DFT results

[r²SCAN] intermetallic La₃Pd₃Au₂ (P6̄2m): interband ε_2 at 3 eV = 12, interband ε_2 at 5 eV = 8.1
[r²SCAN] BaRuAs₂O₈ (P3̄): number of electrons in occupied 4p states per As atom = 1.2, occupied As 4p band center relative to the valence band maximum = -6.14 eV, number of electrons in occupied 2p states per O atom = 5.0, occupied O 2p band center relative to the valence band maximum = -3.98 eV
[r²SCAN] cesium barium aluminum fluoride CsBa₂Al₂F₁₁ (I4/mmm): electron effective mass m* = 0.61 mₑ
[r²SCAN] La₄GaCBi (Cmcm): interband ε_2 at 3 eV = 11, interband ε_2 at 5 eV = 7.4
[r²SCAN] LiPu2Nb3N6 (C2/m): d_NN(Nb–N) = 2.01 angstrom, d_NN(Pu–N) = 2.30 angstrom, d_NN(Li–N) = 2.32 angstrom
[r2SCAN+U] lanthanum actinium chromium oxide LaAcCr₂O₈ (I4̄m2): ΔE_f = -2.78 eV/atom
[r²SCAN] ordered Rh₂As₀.₈P₀.₂ (R3̄m): principal component of the electric field gradient at the phosphorus site = -1.69 ×10²¹ V/m², EFG asymmetry parameter η at the P site = 0.00
[r2SCAN+U] lead vanadium oxide Pb₂V₃O₉ (Cc): Néel transition temperature = 3.0 K, mean-field critical temperature = 7.3 K, Weiss temperature θ_W = -1.3 K, magnon band width = 5.3 meV, maximum magnon propagation speed = 2.1 km/s
[HSE] alpha-titanium carbosilicide: calculated bandgap energy = 0.00 eV; vs experiment: band gap 0 eV (a metal, no gap)
[r²SCAN] intermetallic FePt₂Cu (Pmmm): average net Bader charge per Fe atom = 0.90 e, average net Bader charge per Pt atom = -0.62 e, average net Bader charge per Cu atom = 0.34 e
[r2SCAN+rVV10] C22H24CdCl2N8O2S2 (P-1): electron effective mass at 10° from the normal to the ac plane = 2.9 mₑ, effective mass m_n* for electrons 8° away from the a axis = 17 mₑ
[r²SCAN] intermetallic PtCu₂Au (Cmmm): (ρλ)_max (worst transport axis) = 11.7 ×10⁻¹⁶ Ω m²
[r2SCAN+rVV10] C₇H₁₃N₃ (P1̄): number of electrons in occupied 2p states per C atom = 2.8, occupied C 2p band center relative to the valence band maximum = -5.76 eV, number of electrons in occupied 1s states per H atom = 0.7, occupied H 1s band center relative to the valence band maximum = -5.76 eV, number of electrons in occupied 2p states per N atom = 3.6, occupied N 2p band center relative to the valence band maximum = -4.39 eV
[r²SCAN] Sc3RhGa2 (P4/mmm): CIE 1976 lightness = 79, CIELAB a* = 1, b* = 4, chroma C* = 4
[r2SCAN+U] MnCaAs₂O₇ (P2₁/c): average net Bader charge per Ca atom = 1.67 e, average net Bader charge per Mn atom = 1.60 e, average net Bader charge per As atom = 2.85 e, average net Bader charge per O atom = -1.28 e
[r²SCAN] intermetallic MnCoAl₁₂ (Amm2): principal component of the electric field gradient at the manganese site = -1.41 ×10²¹ V/m², EFG asymmetry parameter η at the Mn site = 0.77, Mn quadrupolar coupling constant C_Q (absolute value) = 11.2 MHz, maximum manganese nuclear quadrupole resonance (NQR) frequency = 3.09 MHz, principal component of the electric field gradient at the cobalt site = 1.53 ×10²¹ V/m², EFG asymmetry parameter η at the Co site = 0.91